C15 cerium dialuminide
functional: HSEsol
spin moment of Ce: 1.11 μB
experiment: ordered moment = 0.53 μB (for Ce)

B1 potassium chloride
functional: PBE0
elastic constant C33: 38.9 GPa
elastic constant C44: 6.8 GPa
elastic constant C66: 6.8 GPa
experiment: C44 = 6.2 GPa (rock-salt, single crystal, 293 K)

YAH (yttrium orthoaluminate), at the r²SCAN equilibrium geometry
functional: PBEsol with ACBN0's U's
calculated band gap: 6.50 eV

perovskite calcium stannate
functional: RPBE
energy of formation: -2.04 eV/atom

A15 niobium-germanium
functional: LDA
longitudinal speed of sound: 5.70 km/s
transverse speed of sound: 2.81 km/s
Debye temperature: 370 K
experiment: longitudinal speed of sound = 5.78 km/s (300 K), transverse speed of sound = 2.9 km/s (300 K), Debye temperature = 302 K (calorimetric, crystalline, low-temperature limit)

K2Ca(CO3)2 (R-3m, #166)
functional: r2SCANh
lattice constant a: 5.369 Å
lattice constant c: 18.021 Å
experiment: a = 5.38, c = 18.12 Å (X-ray diffraction)

antifluorite beryllium carbide
functional: r2SCANh
volume: 6.7 Å³/atom
experiment: volume = 6.77 Å³/atom (diffraction)

CdSc2S4 thiospinel, at the r²SCAN equilibrium geometry
functional: PBE0
calculated band gap: 2.65 eV
experiment: band gap = 2.3 eV (spinel)

cesium tin iodide (Pnma, #62)
functional: revPBE+D3
remark: it relaxed far from the starting structure
volume: 46.5 Å³/atom
experiment: volume = 43.59 Å³/atom (300 K, diffraction)

Re2C (P63/mmc, #194)
functional: vdW-DF3-opt2
bulk modulus: 414 GPa
experiment: bulk modulus = 375 GPa (single crystal, single-crystal XRD under compression)

defect chalcopyrite HgIn2Te4
functional: revPBE
energy of formation: -0.30 eV/atom

La4310 (Cmce, #64)
functional: optB88-vdW
volume: 12.2 Å³/atom
experiment: volume = 12.16 Å³/atom (diffraction)

monazite-type lead chromate
functional: PBE+D3
remark: D3 may have made this false
energy of formation: -1.72 eV/atom
experiment: formation enthalpy = -225.2 kcal/mol (single crystal, 298 K)

Pt5Se4 (P21/c, #14)
functional: HSE06+D3
energy of formation: -0.40 eV/atom
experiment: formation enthalpy = -241.67 kJ/mol

barium magnesium fluoride (Cmc21, #36)
functional: r2SCANh
calculated band gap: 9.06 eV
experiment: optical gap = 9.5 eV (absorption onset from transmission and excitation spectra)

gamma-silver(I) tungstate
functional: r2SCAN+D3
remark: D3 may have made this false
lattice constant a: 9.296 Å
experiment: a = 9.335 Å (powder X-ray diffraction)

fcc copper
functional: RPBE
elastic constant C33: 158 GPa
elastic constant C44: 72.6 GPa
elastic constant C66: 72.6 GPa
experiment: C44 = 75.6 GPa (single crystal, 293 K, adiabatic), C66 = 75.2 GPa (single crystal)

Heusler Pd2HfAl (Fm-3m, #225)
functional: r2SCAN+D3
longitudinal speed of sound: 4.39 km/s
transverse speed of sound: 1.51 km/s
Debye temperature: 202 K
experiment: Debye temperature = 177 K (cubic Heusler, calorimetric, heat capacity)

chromic sulfate (R-3, #148)
functional: PBE
volume: 12.8 Å³/atom
experiment: volume = 12.30 Å³/atom (diffraction)

orthorhombic barium orthosilicate (Pnma, #62)
functional: rev-vdW-DF2
calculated least direct gap: 4.91 eV

Sr2ZnSn2OS6 (P-421m)
functional: RPBE
energy of formation: -1.17 eV/atom

powellite (calcium molybdate), at the r²SCAN equilibrium geometry
functional: G₀W₀@HSE06
calculated band gap: 6.07 eV
experiment: band gap = 4.76 eV (single crystal, optical absorption edge)

LaCu2 (P6/mmm, #191)
functional: r2SCAN0
energy of formation: -0.19 eV/atom

NaInTe2 (I4/mcm)
functional: revPBE+D3
lattice constant a: 8.090 Å
lattice constant c: 7.111 Å
experiment: a = 8.33, c = 7.27 Å (diffraction)